[DFT (r2SCAN)] NiAs-type AlP (P63/mmc): formation energy = -0.44 eV/atom; vs expt.: AlP (F-43m): formation enthalpy = -166.5 kJ/mol, or -0.8628 eV/atom (single crystal, 298 K)
[DFT (r2SCAN)] Ce2MnN3 (Immm, orthorhombic): formation energy = -1.48 eV/atom; vs expt.: formation enthalpy = -928 kJ/mol (oxide-melt drop solution calorimetry)
[r²SCAN+rVV10] BaAu2SiTe4 (I222, orthorhombic): formation energy = -0.58 eV/atom
[DFT (r2SCAN)] V3S4 (P63/m): formation energy = -1.26 eV/atom